DFT results

MnLi$_{2}$N$_{2}$ [P-3m1, #164] by PET-OMat-S (machine-learned potential) -> volume 8 Å³ per atom
LiNbO3-type zinc tin trioxide [R3c, #161] by rigid-ion Morse (force field) -> volume 11 Å³ per atom
ordered PbS$_{0.5}$Te$_{0.5}$ [Pmm2, #25], biaxially strained by -1.5% in the (100) plane by DFT (PBEsol) -> volume 30 Å³ per atom
Al$_{6}$N$_{5}$P [P3m1, #156] by DFT (PBEsol) -> volume 12 Å³ per atom
HfMgSi [P6$_{3}$/mmc, #194] by DFT (PBE) -> volume 18 Å³ per atom
InSbNi$_{2}$O$_{6}$ [R3, #146], biaxially strained by -1% in the (0001) plane by DFT (PBEsol) -> volume 11 Å³ per atom
Pt2SbAs [P-6m2], +1% biaxial strain in the (0001) plane by DFT (PBEsol) -> volume 19 Å³ per atom
ordered AlTe$_{0.25}$Se$_{0.25}$S$_{0.5}$ [P3m1, #156] by PBEsol+D3(BJ)+SOC -> volume 23 Å³ per atom
In2Ga2P3As [R3m], +1.5% uniaxial strain along [0001] by GFN1-xTB (tight binding) -> volume 25 Å³ per atom
α-caesium chloride by PET-OMAD-S+D3(BJ) (machine-learned potential) -> volume 32 Å³ per atom [measured: volume 34.84 Å³/atom (diffraction)]
ordered Ca$_{0.5}$Sr$_{0.5}$ZrO$_{3}$ [P4/mmm, #123] by MACE-MPA-0 (machine-learned potential) -> volume 15 Å³ per atom
WSSe [P-3m1], -2.4% uniaxial strain along [1-100] by GFN1-xTB (tight binding) -> volume 18 Å³ per atom